DFT results

formula & symmetry & functional & result & experimental value \\
\hline
NaInTe2 & I4/mcm & revTPSS & mean atomic volume 30.7 Å³ per atom & volume 31.53 Å³/atom (diffraction) \\
K3Ta2AsS11 & Cc & MS2 & mean atomic volume 25.6 Å³ per atom & volume 24.22 Å³/atom (100 K, diffraction) \\
β-NaFeO2-type zinc germanium nitride & - & PBE0 & computed VBM–CBM gap 3.98 eV & band gap 3.3 eV (orthorhombic) \\
Ba₂HgS₅ & Pnma, no. 62 & PBE+D3 & mean atomic volume 27.1 Å³ per atom & volume 27.67 Å³/atom (293 K, diffraction) \\
β1-trinickel silicide & - & HSE06 & mean atomic volume 10.4 Å³ per atom & - \\
ScRh₃ & Pm3̄m, no. 221 & PET-OMATPES (a learned potential that was trained on r2SCAN), at its own relaxed structure and not DFT's & mean atomic volume 14.8 Å³ per atom & volume 14.81 Å³/atom (diffraction) \\
C15 GdFe2 & Fd-3m & PBE & mean atomic volume 16.3 Å³ per atom & - \\
cementite-type Pd₃Si & - & vdW-DF3-opt2 & ΔHf -0.59 eV/atom & formation enthalpy -253 kJ/mol, or -0.655 eV/atom (298 K) \\